Calculated properties

compound  symmetry  case  theory  average volume per atom [Å3/atom]  measured
LiCaBO3  P-1  -  r2SCAN meta-GGA  11.1  LiCaBO3 (Pbca): volume 10.30 Å³/atom (diffraction)
cubic HfAuAl  F-43m, #216  biaxially strained by +0.5% in the (001) plane  PET-OMAD-S (machine-learned potential)  20.2  -